{"formula": "VC", "sg": "P63/mmc", "case": "started as wurtzite", "observed": "VC (Fm-3m): volume = 9.14 Å³/atom (diffraction)", "xc": "DFT-PBEsol", "atomic volume [Å^3/atom]": 10}